Q: What does DFT-PBE give for trigonal ordered In0.25Ga0.5Sc0.25N (P3m1, #156)?
A: The mean atomic volume is 13.6 Å3/atom.

Q: What does PET-OMat-S (machine-learned potential) give for HfW2TiO8 (P2/m) (+2.4% biaxial strain in the (001) plane, other dimensions held) (remark: doubtful: it relaxed to a cell whose proportions differ from the given one's by over 8%)?
A: The strain energy per atom is 20.42 meV per atom and the avg. in-plane stress (+ = tension) is 10.80 GPa.

As measured, Co3S4 (Fd-3m) has a volume of 14.91 Å³/atom (diffraction).
Task: estimate the DFT-PBEsol result for spinel tricobalt tetrasulfide.
Answer: mean atomic volume 13.7 Å3/atom

Q: What does AM05 give for tetragonal Al7Cu3Co2Ru2 (P4mm, #99) ((001) in-plane biaxial strain of +2.4%)?
A: The net magnetic moment μ is 0.00 μ_B/atom.

Task: estimate the EAM (force field) result for PdPt2Ni9 (Cmmm).
Answer: B_0 199 GPa

Task: estimate the MACE-MPA-0 (machine-learned potential) result for monoclinic PbZn2As (Pm, #6) (remark: doubtful).
Answer: lowest optical phonon frequency at Γ (imaginary shown as negative) 33.30 cm⁻¹

Task: estimate the DFT-r2SCAN result for beta-silicon nitride ((0001) in-plane biaxial strain of -2.4%, no out-of-plane cell relaxation).
Answer: strain energy per atom 24.75 meV per atom and avg. in-plane stress (+ = tension) -16.58 GPa

Q: What does DFT-PBEsol give for Cu2FeSiTe4 (Fmm2) (+1.6% biaxial strain in the (001) plane, other dimensions held)?
A: The mean distance to the closest neighbouring atom is 2.562 Å, the shortest Cu–X distance (X in the first shell) is 2.552 Å and the longest Cu bond length in the first coordination shell is 2.557 Å.